Simulation summary

crystal	space group	measured	method	result
Li5TcO6	C2/m	-	DFT (r2SCAN)	average volume per atom 8.4 Å³ per atom
Cs2NaAu3Bi2	R3m	-	r²SCAN+rVV10	shear elastic modulus 3.2 GPa; modulus of elasticity in tension 9.2 GPa
sodium beryllium borate fluoride	R32	NaBe2(BO3)F2 (C2): volume = 10.66 Å³/atom (diffraction)	DFT (r2SCAN)	average volume per atom 10.1 Å³ per atom
TlCr2SbO6	R-3	-	r²SCAN+rVV10	K0 72 GPa